First-principles data

Formula & Symmetry & Method & Remark & Result & measured \\
\hline
Sc$_{2}$SeTe$_{2}$ & #166 & optB88-vdW & - & single-crystal elastic constant C33 43.10 GPa; single-crystal elastic constant C44 11.76 GPa; polycrystalline Poisson's ratio ν (Hill average) 0.242 & - \\
Sr$_{5}$Cu & #123 & PBEsol & - & single-crystal elastic constant C33 26.28 GPa; single-crystal elastic constant C44 11.75 GPa; polycrystalline Poisson's ratio ν (Hill average) 0.266; polycrystalline P-wave velocity 2.922 km/s; isotropic aggregate V$_{S}$ 1.651 km/s; Debye temperature (elastic) 157.4 K & - \\
YTiVIr$_{2}$ & #119 & HSE06 & - & single-crystal elastic constant C33 257.1 GPa; single-crystal elastic constant C44 49.26 GPa; polycrystalline Poisson's ratio ν (Hill average) 0.356; polycrystalline P-wave velocity 4.902 km/s; isotropic aggregate V$_{S}$ 2.318 km/s; Debye temperature (elastic) 294.5 K & - \\
PtRh$_{4}$ & #87 & PBEsol & - & single-crystal elastic constant C33 457.0 GPa; single-crystal elastic constant C44 194.0 GPa; polycrystalline Poisson's ratio ν (Hill average) 0.270; polycrystalline P-wave velocity 5.908 km/s; isotropic aggregate V$_{S}$ 3.318 km/s; Debye temperature (elastic) 458.3 K & - \\
Pd$_{3}$Tl$_{2}$SeS & #160 & PBEsol & - & single-crystal elastic constant C33 104.8 GPa; single-crystal elastic constant C44 17.74 GPa; polycrystalline Poisson's ratio ν (Hill average) 0.373; polycrystalline P-wave velocity 3.054 km/s; isotropic aggregate V$_{S}$ 1.375 km/s; Debye temperature (elastic) 170.6 K & - \\
HfTaGe & #139 & r²SCAN & - & single-crystal elastic constant C33 334.8 GPa; single-crystal elastic constant C44 83.80 GPa; polycrystalline Poisson's ratio ν (Hill average) 0.301 & - \\
SrCoSb & #194 & HSE06 & doubtful: the run may have ended in a false, metastable or unconverged electronic or spin state & single-crystal elastic constant C33 79.06 GPa; single-crystal elastic constant C44 27.31 GPa & - \\
Ga$_{2}$O$_{3}$ (gallium(III) oxide) & #194 & PBEsol & - & single-crystal elastic constant C33 327.2 GPa; single-crystal elastic constant C44 95.90 GPa; polycrystalline Poisson's ratio ν (Hill average) 0.327; polycrystalline P-wave velocity 7.132 km/s; isotropic aggregate V$_{S}$ 3.618 km/s; Debye temperature (elastic) 555.6 K & Ga2O3 (C2/m): Poisson's ratio 0.31 (single crystal, resonant ultrasound spectroscopy), Debye temperature 562 K (single crystal, from elastic constants measured by resonant ultrasound spectroscopy) \\